ScPdGe (P-62m): calculated and measured properties

Lattice constant c
- calculated, PBEsol: 3.92 Å
- expt.: 3.958 Å (ZrNiAl type)

Superconducting temperature
- calculated, r2SCAN, by Allen and Dynes formula: 3 K
- calculated, isotropic Eliashberg theory in PBEsol: 1.6 K
- calculated, anisotropic Eliashberg theory in PBEsol: 1.8 K
- calculated, isotropic Eliashberg theory in r2SCAN: 2.6 K
- calculated, r²SCAN: 2.6 K
- calculated, r2SCAN, by McMillan's formula: 2.9 K
- expt.: 0.9 K (by resistivity and heat capacity, on a polycrystal)

Lattice constant a
- calculated, PBEsol: 6.653 Å
- expt.: 6.708 Å (Guinier powder X-ray diffraction)
- expt.: 6.704 Å (ZrNiAl type)
- expt.: 6.718 Å (hexagonal ZrNiAl type, 300 K, powder X-ray diffraction)